DFT results

α-Fe, -1.5% biaxial strain in the (001) plane
functional: DFT-PBEsol
net spin moment: 2.15 μ_B/atom
experiment: unstrained Fe (bcc, Im-3m): saturation moment per atom = 2.2 μB (0 K)

Fe2 Ir1 Pd1 (P4/mmm), +1.6% biaxial strain in the (001) plane, other dimensions held
functional: RPBE
net spin moment: 0.00 μ_B/atom

α-Ga2O3 (R-3c), at 15 GPa
functional: revPBE
calculated direct band gap: 3.748 eV
experiment: Ga2O3 (α (corundum), R-3c) at ambient pressure: smallest direct gap = 5.3 eV

MgCd2ZnO4 (R3m)
functional: DFT-PBEsol
enthalpy of formation: -1.51 eV/atom

chalcostibite-type CuSbSe2
functional: HSE06+D3(BJ)
calculated E_gap: 1.25 eV
experiment: optical gap = 1.05 eV (orthorhombic, single crystal, solvothermally grown)

Li2 O6 Te1 Zr1 (R3), -0.8% biaxial strain in the (0001) plane
functional: PBE0
calculated E_gap: 5.36 eV
experiment: unstrained Li2 O6 Te1 Zr1 (R3): band gap = 4.08 eV

Mg1 S6 Zn5 (Pmm2)
functional: DFT-PBEsol
enthalpy of formation: -0.91 eV/atom

Ni3Si (Pm-3m)
functional: optB88-vdW
N(E) within ~0.2 eV of E_F: 0.575 states/eV per atom
mean Fermi speed: 1.451 10⁵ m/s

Mo1 Se2, two-dimensional (2D) nanosheet, +2% biaxial strain in its plane
functional: MACE-MPA-0+D3(BJ) (machine-learned potential)
remark: without LO-TO splitting
highest-frequency Γ mode without LO–TO splitting: 333 cm⁻¹

In1 P1 Pt2 Y1 (P4/nmm)
functional: DFT-r2SCAN
N(E) within ~0.2 eV of E_F: 0.638 states/eV per atom

O3 Sc1 Y1 (P3m1)
functional: DFT (LDA)
calculated E_gap: 3.58 eV
experiment: O3 Sc1 Y1 (phase not stated): band gap = 5.8 eV (film, co-sputtered on Ge)

hcp Zr, -3.6% biaxial strain in the (0001) plane, other dimensions held
functional: DFT-r2SCAN
remark: without LO-TO splitting
highest-frequency Γ mode without LO–TO splitting: 178 cm⁻¹